Benchmark for BaCd2P2 (P-3m1)

Band gap: calculated: DFT (PBEsol) 0.70 eV; hybrid DFT (HSE06) 1.49 eV; GLLB-SC 1.38 eV; r2SCAN+rVV10 1.14 eV; DFT (PBE) 0.75 eV; DFT (LDA) 0.64 eV; r2SCANh 1.71 eV; DSH 1.35 eV; WC 0.61 eV; PBEsol+SOC 0.73 eV; r2SCAN+D3(BJ) 1.05 eV; GW (G₀W₀@PBE) 1.14 eV; DFT (r2SCAN) 1.12 eV; PBE0 1.91 eV | expt.: 1.46 eV (powder, photoluminescence); 1.51 eV (extrapolated with Varshni's formula, for 0 K, by photoluminescence)
Highest zone-center phonon (calculated without LO-TO splitting): calculated: DFT (PBEsol) 256.9 cm⁻¹; DFT (r2SCAN) 258.3 cm⁻¹; PET-OMAD-S (machine-learned potential) 254.3 cm⁻¹; DFT (PBE) 244.1 cm⁻¹; r2SCAN+rVV10 263 cm⁻¹; PET-OMat-S (machine-learned potential) 244.6 cm⁻¹ | expt.: 262 cm⁻¹ (powder, Raman)
Lattice constant c: calculated: DFT (PBEsol) 7.47 Å; DFT (r2SCAN) 7.601 Å; DFT (PBE) 7.601 Å | expt.: 7.557 Å (powder, Guinier X-ray diffraction)